PrPtSn (P-62m): theory against experiment

Lattice constant c
- calculated, GGA-PBE: 4.169 Å
- measured: 4.126 Å (Guinier X-ray powder diffraction)

Lattice constant a
- calculated, GGA-PBE: 7.616 Å
- measured: 7.55 Å (Guinier X-ray powder diffraction)